| Compound | Symmetry | Case | Theory | Remark | Theoretical band gap [eV] | experiment |
|---|---|---|---|---|---|---|
| monoclinic MoWVReTe8 | Cm, #8 | - | HSE06 | - | 0.91 | - |
| tetragonal ZrNi2Si2 (100) surface | P4/nmm, #129 | film thickness 5.7 Å | OFR2 | - | 0.00 | - |
| monoclinic AlSb (010) surface | Cm, #8 | film thickness 9.6 Å | HISS | - | 0.00 | bulk AlSb (F-43m): band gap = 1.65 eV (indirect) |
| La2CoAlO6 | R-3 | (11-20) surface, 10.7 Å film | HSE06 | - | 3.19 | - |
| NiGe4 | P4/nbm | (101) surface, 5.7 Å film | HSE06 | - | 0.00 | - |
| hexagonal SrAgCu | P-6m2, #187 | - | HSE06 | - | 0.00 | - |
| tetragonal Fe4Pd4Ni (001) surface | I4/mmm, #139 | film thickness 5.4 Å | HSE06 | - | 0.00 | - |
| orthorhombic Sc3Cu (010) surface | Immm, #71 | film thickness 4.8 Å | HSE06 | - | 0.00 | - |
| monoclinic Hf2ZrTiSe8 | P2/m, #10 | - | HISS+SOC | - | 0.85 | - |
| orthorhombic-II ZrO2 | - | - | PBEsol | - | 2.81 | ZrO2 (P21/c): band gap = 5.5 eV |
| Ti2TaMo3 | - | (110) surface slab, ~9 Å thick, outermost Ti replaced by Nb | r2SCAN | - | 0.00 | - |
| tetragonal HfPtNiZn (100) surface | I-4m2, #119 | film thickness 4.0 Å | HSE06 | - | 0.00 | - |
| VPd11 | Cmmm | (010) surface, 17.4 Å film | HSE06 | - | 0.00 | - |
| rhombohedral YLuO3 (10-11) surface | R-3, #148 | film thickness 9.3 Å | HSE06 | - | 4.14 | - |
| orthorhombic RbKZnGe | Amm2, #38 | - | GW (G0W0@r2SCAN) | - | 1.04 | - |
| monoclinic RbNa4I5 (010) surface | C2/m, #12 | film thickness 9.3 Å | HSE03 | - | 4.01 | - |
| hexagonal Ni2SnTe2 | P6_3/mmc, #194 | - | HSE06+D3(BJ) | - | 0.00 | - |
| rhombohedral Ti2SbTe2 | R-3m, #166 | 2D sheet, 1-layer slab | mBEEF | - | 0.00 | - |
| monoclinic Al5In3Se8 | Cm, #8 | - | HSE06+D3 | - | 1.99 | - |
| monoclinic Pb3Sn3S4Se2 | Cm, #8 | - | r2SCAN | doubtful: the gap is so narrow that the bands may be crossed or inverted | 0.06 | - |
| ThCr2Si2-type ErFe2Ge2 | I4/mmm, #139 | - | HSE06 | - | 0.00 | band gap = 0 eV (metallic, no gap) |
| tetragonal AgCu4Zn5 (110) surface | P4/mmm, #123 | film thickness 8.1 Å | SG4 | - | 0.00 | - |
| hexagonal Hf6PdGa2 (10-10) surface | P-62m, #189 | film thickness 6.7 Å | HSE06 | - | 0.00 | - |
| monoclinic IrCu (100) surface | C2/m, #12 | film thickness 17.1 Å | LDA | - | 0.00 | - |
| tetragonal Cd2HgSSe2 (100) surface | I-4m2, #119 | film thickness 8.5 Å | PBEsol | - | 0.97 | - |
| monoclinic MgZn2Cd2HgTe6 | Cm, #8 | - | HSE06 | - | 1.56 | - |
| tetragonal BaO2 (100) surface | - | film thickness 15.1 Å | r2SCAN | - | 2.35 | - |
| monoclinic Sc6PtSe5 (010) surface | C2/m, #12 | film thickness 11.5 Å | HSE06 | - | 0.25 | - |
| NbSiC2 | Pmn21 | (100) surface, 9.5 Å film | PBEsol | - | 0.00 | - |
| BeZn4S5 | R3m | (11-20) surface, 3.7 Å film | HISS | - | 4.74 | - |
| La6GaSb2 | - | (10-10) film, about 15 Å thick (on the ordered crystal's own axes), with Lu for the outermost La | HSE06 | - | 0.00 | - |
| monoclinic Nb5VMo6Si4 | C2, #5 | - | HSE06 | - | 0.00 | - |